r2SCAN with its own U and V run on Y3Sc2Al3O12 (yttrium scandium aluminum garnet) [Ia-3d, no. 230], on the r2SCAN structure finished: computed band gap = 5.61 eV [measured: band gap 6.0 eV (garnet, 298 K)]
revTPSS run on ZnCs2Ge3S8 [P2_1/c, no. 14] finished: lattice constant a = 7.329 Å, lattice constant b = 17.004 Å, lattice constant c = 15.598 Å, cell angle β = 120.19 degrees
r²SCAN run on rock salt niobium monocarbide finished: volume = 11.2 Å³ per atom [measured: volume 11.16 Å³/atom (diffraction)]
r2SCAN0 run on Ga2EuSe4 [Fddd, no. 70], on the r2SCAN+rVV10 structure finished: computed band gap = 3.11 eV
r2SCAN+rVV10 run on lithiophilite (LMP) (remark: in its own antiferromagnetic order) finished: net magnetic moment = 0.00 μB per atom
vdW-DF2 run on spinel cadmium chromite [Fd-3m, no. 227] finished: formation energy = -2.05 eV per atom
r2SCAN+rVV10 run on SbAs (antimony arsenide) [R3m, no. 160] finished: cohesive energy = 2.94 eV per atom
PBEsol, harmonic, on the crystal relaxed again in that run on ZrS3 [P21/m] (remark: without LO-TO splitting) finished: highest zone-center phonon frequency = 514 cm⁻¹ [measured: highest zone-centre phonon 527 cm⁻¹ (298 K, Ag mode, Raman)]
rev-vdW-DF2 run on defect chalcopyrite HgIn2Te4 [I-4] finished: volume = 35.5 Å³ per atom [measured: volume 33.81 Å³/atom (diffraction)]
HSE06+D3 run on Ag2Mo2O7 (silver dimolybdate) [P-1, no. 2] finished: formation energy = -1.36 eV per atom
r2SCAN with independent particles and HSE06's gap, where absorption reaches 1 per μm run on sapphire (aluminum oxide), on the r2SCAN structure finished: computed optical gap = 8.14 eV [measured: band gap 8.7 eV (hR10, ceramic, >99% purity)]
r²SCAN run on tetragonal CsAuI3 perovskite [I4/mmm] finished: cohesive energy = 2.42 eV per atom
r2SCANh run on α-germanium monotelluride finished: formation energy = -0.02 eV per atom [measured: formation enthalpy -33.5 kJ/mol]
BLYP run on orthorhombic zinc monoantimonide [Pbca, no. 61] finished: lattice constant a = 6.527 Å, lattice constant b = 7.986 Å, lattice constant c = 8.435 Å [measured: a = 6.162 Å (orthorhombic ZnSb, single crystal, 9 K, single-crystal XRD, on the paper's own axes)]
r2SCANh run on high-temperature germanium(IV) sulfide finished: computed least direct gap = 3.44 eV
B3LYP run on SrGa2S4 (strontium thiogallate) [Fddd, no. 70] finished: computed band gap = 4.25 eV [measured: band gap 4.4 eV (orthorhombic)]
r2SCAN0 run on Nowotny–Juza lithium zinc nitride finished: formation energy = -0.41 eV per atom [measured: formation enthalpy -137 kJ/mol (powder, high-temperature oxide melt drop solution calorimetry)]
r2SCAN+rVV10 run on 2H-WSe2 [P63/mmc] (remark: without LO-TO splitting) finished: highest zone-center phonon frequency = 310 cm⁻¹ [measured: highest zone-centre phonon 310 cm⁻¹ (resonant Raman scattering)]
vdW-DF-cx run on KYbW2O8 (KYbW) [C2/c, no. 15] finished: net magnetic moment = 0.08 μB per atom
RPBE run on zinc blende cadmium selenide [F-43m, no. 216] finished: lattice constant a = 6.285 Å [measured: a = 6.05 Å (cubic, 300 K)]
r2SCAN+rVV10 run on Ba [Im-3m] finished: isotropic shear modulus = 6.25 GPa, isotropic Young's modulus = 15.1 GPa, isotropic Poisson's ratio = 0.212, elastic constant C11 = 13.3 GPa, elastic constant C12 = 6.5 GPa, elastic constant C13 = 6.5 GPa [measured: shear modulus 4.86 GPa, Young's modulus 12.7 GPa (293 K, low reliability), Poisson's ratio 0.28 (bcc), C11 12.6 GPa (single crystal), C12 8 GPa (single crystal)]
r2SCANh run on cotunnite (PbCl2) [Pnma], on the r2SCAN+rVV10 structure finished: computed least direct gap = 5.04 eV [measured: band gap 4.88 eV (orthorhombic, 298 K)]
vdW-DF2 run on Au [Fm-3m] finished: elastic constant C33 = 92.5 GPa, elastic constant C44 = 6.3 GPa, elastic constant C66 = 6.3 GPa [measured: C44 42 GPa (fcc)]
r²SCAN run on LiCu3TiS4 [P-43m] finished: formation energy = -0.98 eV per atom